Simulation summary

Crystal; Method; Average volume per atom [A^3/atom]; experiment
B4 magnesium sulfide; r2SCAN; 22.6; MgS (Fm-3m): volume 17.61 Å³/atom (diffraction)